- RuAs3 (P-1): DFT-r2SCAN bulk over shear modulus 1.43, longitudinal sound speed 5.80 km/s, transverse sound speed 3.49 km/s, mean sound speed 3.86 km/s, Debye temperature 436 K, minimum lattice thermal conductivity 1.0 W/(m K)
- Mg4PdPtGe2 (P-6m2): DFT-r2SCAN (remark: metallic, and in good metals electrons carry most of the heat) bulk over shear modulus 1.81, longitudinal sound speed 4.99 km/s, transverse sound speed 2.82 km/s, mean sound speed 3.13 km/s, Debye temperature 358 K, minimum lattice thermal conductivity 0.87 W/(m K)
- CaMg8Rh4 (I4/mmm): DFT-r2SCAN (remark: metallic, and in good metals electrons carry most of the heat) bulk over shear modulus 2.35, longitudinal sound speed 5.23 km/s, transverse sound speed 2.72 km/s, mean sound speed 3.05 km/s, Debye temperature 343 K, minimum lattice thermal conductivity 0.85 W/(m K)
- germanium oxide (C2): DFT-r2SCAN bulk over shear modulus 1.57, longitudinal sound speed 3.85 km/s, transverse sound speed 2.26 km/s, mean sound speed 2.50 km/s, Debye temperature 294 K, minimum lattice thermal conductivity 0.73 W/(m K) [observed: GeO2 (amorphous): longitudinal speed of sound 3.61 km/s (290 K); GeO2 (rutile, P42/mnm): transverse speed of sound 4.902 km/s (293 K, Hill average of single-crystal elastic constants, ultrasonic pulse); GeO2 (tetragonal, P42/mnm): Debye temperature 870 K]
- C28H18Eu2N4O16S2 (P-1): r2SCAN+rVV10 bulk over shear modulus 2.33, longitudinal sound speed 4.27 km/s, transverse sound speed 2.23 km/s, mean sound speed 2.50 km/s, Debye temperature 345 K, minimum lattice thermal conductivity 1.0 W/(m K)
- Ca4MgNi3Si8O24 (C2): r2SCAN+U bulk over shear modulus 1.73, longitudinal sound speed 7.68 km/s, transverse sound speed 4.38 km/s, mean sound speed 4.87 km/s, Debye temperature 653 K, minimum lattice thermal conductivity 1.9 W/(m K)
- CsTh2(PO4)3 (C2/c): DFT-r2SCAN bulk over shear modulus 2.09, longitudinal sound speed 5.25 km/s, transverse sound speed 2.84 km/s, mean sound speed 3.16 km/s, Debye temperature 392 K, minimum lattice thermal conductivity 1.0 W/(m K)
- Ta6V5Ru (Immm): DFT-r2SCAN (remark: metallic, and in good metals electrons carry most of the heat) bulk over shear modulus 2.67, longitudinal sound speed 4.69 km/s, transverse sound speed 2.35 km/s, mean sound speed 2.63 km/s, Debye temperature 312 K, minimum lattice thermal conductivity 0.83 W/(m K)
- VNi4Zn (C2/m): DFT-r2SCAN (remark: metallic, and in good metals electrons carry most of the heat) bulk over shear modulus 2.65, longitudinal sound speed 5.98 km/s, transverse sound speed 3.00 km/s, mean sound speed 3.36 km/s, Debye temperature 448 K, minimum lattice thermal conductivity 1.3 W/(m K)
- Cu2InAlSe4 (I-4): DFT-r2SCAN bulk over shear modulus 2.47, longitudinal sound speed 4.40 km/s, transverse sound speed 2.25 km/s, mean sound speed 2.53 km/s, Debye temperature 264 K, minimum lattice thermal conductivity 0.61 W/(m K)
- ScMgCu4Sn2 (P4/mmm): DFT-r2SCAN (remark: metallic, and in good metals electrons carry most of the heat) bulk over shear modulus 2.71, longitudinal sound speed 4.55 km/s, transverse sound speed 2.26 km/s, mean sound speed 2.54 km/s, Debye temperature 300 K, minimum lattice thermal conductivity 0.79 W/(m K)
- URhIn5 (P4/mmm): DFT-r2SCAN (remark: metallic, and in good metals electrons carry most of the heat) bulk over shear modulus 1.80, longitudinal sound speed 3.93 km/s, transverse sound speed 2.22 km/s, mean sound speed 2.47 km/s, Debye temperature 258 K, minimum lattice thermal conductivity 0.57 W/(m K) [observed: Debye temperature 165 K (tetragonal HoCoGa5-type, single crystal, calorimetric, specific heat)]
- NH4TlCl4 (I41/a): r2SCAN+rVV10 bulk over shear modulus 3.05, longitudinal sound speed 2.72 km/s, transverse sound speed 1.30 km/s, mean sound speed 1.46 km/s, Debye temperature 165 K, minimum lattice thermal conductivity 0.42 W/(m K)
- Y5ScIn3 (P-62m): DFT-r2SCAN (remark: metallic, and in good metals electrons carry most of the heat) bulk over shear modulus 1.82, longitudinal sound speed 4.25 km/s, transverse sound speed 2.39 km/s, mean sound speed 2.66 km/s, Debye temperature 262 K, minimum lattice thermal conductivity 0.55 W/(m K)
- Y8RuZn2 (C2/m): DFT-r2SCAN (remark: metallic, and in good metals electrons carry most of the heat) bulk over shear modulus 2.47, longitudinal sound speed 3.97 km/s, transverse sound speed 2.04 km/s, mean sound speed 2.28 km/s, Debye temperature 227 K, minimum lattice thermal conductivity 0.50 W/(m K)
- CuNi2IrO6 (R3): r2SCAN+U (remark: metallic, and in good metals electrons carry most of the heat) bulk over shear modulus 2.59, longitudinal sound speed 6.00 km/s, transverse sound speed 3.03 km/s, mean sound speed 3.40 km/s, Debye temperature 470 K, minimum lattice thermal conductivity 1.4 W/(m K)